Simulation summary

compound & symmetry & system & experiment & theory & remark & result \\
\hline
Al₅InAs₆ & P3m1 & neutral In_Al (site 4 of 5), 48-atom supercell, referenced to the pure elements & - & DFT (PBEsol) & - & defect formation enthalpy ΔH_f 0.5 eV \\
RuNiSi2 & P21 & (100) surface, 13.7 Å film & - & PET-OMat-S (machine-learned potential) & - & γ_surf 2.3 J m⁻² \\
211 MAX phase Zr₂CAl & - & (101̄0) surface, 11.4 Å thick film & - & DFT (r2SCAN) & - & mean density of states in a window of roughly ±0.2 eV centred on E_F 0.570 states/eV per atom \\
AlBN₂ & R3m & (112̄0) surface, 8.5 Å thick film & - & rev-vdW-DF2 & doubtful: it includes the strain energy of another functional's geometry & γ_surf 1.5 J m⁻² \\
GaIrTh & P31m & - & - & DFT-LDA & - & mean density of states in a window of roughly ±0.4 eV centred on E_F 0.637 states/eV per atom \\
Al2PAs & Pm & - & - & DFT (r2SCAN) & - & unit cell dimension a 6.825 Å; b-axis length 3.941 Å; c-axis lattice parameter 9.649 Å; density ρ 3.068 g cm⁻³; mean nearest-neighbour (NN) spacing 2.392 Å; conventional unit cell angle β 90.02 degrees \\
VLaGe₃ & P6₃/mmc & - & - & WC & - & mean density of states in a window of roughly ±0.4 eV centred on E_F 0.479 states/eV per atom \\
Sn₂S₃Te & P3m1 & neutral V_S (site 3 of 3), 24-atom supercell, referenced to the pure elements & - & PET-OMAD-S (machine-learned potential) & doubtful: it includes the strain energy of another functional's geometry & defect formation enthalpy ΔH_f 1.6 eV \\
ZnCdSe₂ & R3m & - & ZnCdSe2 (alloy, F-43m): band gap 2.1 eV (experimental value quoted from Adachi's 2009 compilation) & HSE06@PBE & - & calculated electronic band gap 1.4 eV \\
GeSi₂N₄ & P2₁/m & Se_N (site 3 of 4), site fraction 1/16 & - & HSE06@PBE & - & calculated largest spacing between adjacent energy levels near the Fermi level 1.734 eV; calculated HOMO-LUMO energy gap ΔE_HL 0.878 eV; net spin magnetization integrated over the cell 1 μ_B; maximum local spin moment 0.186 μ_B \\
Li5Mg & P-6m2 & (11-20) surface, 9.2 Å film & - & DFT (PBEsol) & - & mean density of states in a window of roughly ±0.2 eV centred on E_F 0.568 states/eV per atom \\
Ta3AlSi2C5 & Cm & - & - & DFT (PBE) & doubtful: it includes the strain energy of another functional's geometry & energy relative to the composition-weighted average of Ta₃Si₃C₅ and Ta₃Al₃C₅ in their Cm forms 65.99 meV per atom \\
Ga₂SeS & P6̄m2 & - & - & PBE+D3(BJ) & - & unit cell dimension a 3.695 Å; c-axis lattice parameter 15.65 Å \\
HgCdSe2 & - & (11-20) film, about 9 Å thick, with S for the outermost Se & - & DFT (PBEsol) & - & electron affinity 4.7 eV \\
caesium hexachlorogermanate (Cs₂GeCl₆) & Fm3̄m & (111) surface, 11.4 Å thick film & - & DFT-LDA & - & mean nearest-neighbour (NN) spacing 2.555 Å; distance between the top and bottom atomic planes of the slab 8.445 Å; shortest nearest-neighbor distance 2.288 Å \\
GaInSSe & R3m & two-dimensional structure, 3-layer slab & - & rSCAN & doubtful & E_vac − E_VBM 5.9 eV \\
WC-type niobium mononitride & - & (112̄0) surface, 10.3 Å thick film & - & DFT (PBEsol) & - & mean density of states in a window of roughly ±0.2 eV centred on E_F 0.454 states/eV per atom \\
γ-trisilicon tetranitride & Fd3̄m & Ce_Si (4-fold site), 16.7% Ce-doped & undoped Si3N4 (γ, spinel, Fd-3m): band gap 5.05 eV (direct) & DFT (PBE) & - & calculated largest spacing between adjacent energy levels near the Fermi level 1.591 eV; calculated HOMO-LUMO energy gap ΔE_HL 1.591 eV \\
tantalum disilicide (TaSi₂) & P3₂12 & Ge_Si, site fraction 1/18 & - & DFT (r2SCAN) & - & mean density of states in a window of roughly ±0.4 eV centred on E_F 0.286 states/eV per atom \\
SnSSe & P3m1 & two-dimensional structure, 3-layer slab & - & HSE06@PBE & doubtful & E_vac − E_VBM 6.4 eV \\
Cu3Au-type Ir₃Nb & - & (111) surface, 4.5 Å thick film & - & DFT (PBE) & - & mean nearest-neighbour (NN) spacing 2.613 Å; distance between the top and bottom atomic planes of the slab 2.109 Å; shortest nearest-neighbor distance 2.613 Å \\
Co3NiSi8 & I4/mmm & neutral Co vacancy (site 2 of 2), 24-atom cell & - & DFT (PBE) & - & mean density of states in a window of roughly ±0.4 eV centred on E_F 0.255 states/eV per atom \\
manganese bismuthide (MnBi) & P6₃/mmc & - & saturation moment per atom 1.9 μB (NiAs type) & DFT-LDA & - & total magnetic moment per atom 1.7 μ_B/atom \\
RuNi2Si3 & P-4m2 & - & - & DFT-LDA & doubtful & c-axis lattice parameter 5.740 Å \\
Al₆NbTi & C2/m & - & - & DFT (PBE) & - & unit cell dimension a 9.462 Å; b-axis length 3.842 Å; c-axis lattice parameter 7.693 Å \\
Si₄GeC₂Sn & P3m1 & - & - & DFT (PBEsol) & - & density ρ 4.113 g cm⁻³; mean nearest-neighbour (NN) spacing 2.060 Å; unit cell dimension a 3.565 Å; c-axis lattice parameter 12.02 Å; mean bond length at the Ge site for 4-fold coordination 2.371 Å; mean bond length at the C site for 4-fold coordination 2.092 Å \\
Ga₅As₄Sb & Imm2 & (100) surface, 6.1 Å thick film & - & DFT (PBEsol) & - & E_vac − E_VBM 4.9 eV \\
GaInAl₂Se₄ & I222 & - & - & DFT (r2SCAN) & - & density ρ 4.602 g cm⁻³; mean nearest-neighbour (NN) spacing 2.576 Å; unit cell dimension a 6.165 Å; b-axis length 8.042 Å; c-axis lattice parameter 8.069 Å; mean bond length at the In site for 4-fold coordination 3.233 Å \\
Ge₂STe & R3m & - & - & HSE06@PBE & - & calculated largest spacing between adjacent energy levels near the Fermi level 0.875 eV; calculated HOMO-LUMO energy gap ΔE_HL 0.875 eV \\
Hg₂ZnMgTe₄ & I4̄ & - & - & DFT (PBE) & doubtful: it includes the strain energy of another functional's geometry & formation energy from the elements -0.4 eV/atom \\
Li₅NaSb₂ & P3m1 & - & - & DFT (PBEsol) & - & atomic volume 21 Å3/atom \\
HgZn2Sn3P6 & P-4m2 & In substituting for Sn (site 2 of 2), 1 in 6 & - & DFT (PBE) & - & energy of substitution 0.3 eV \\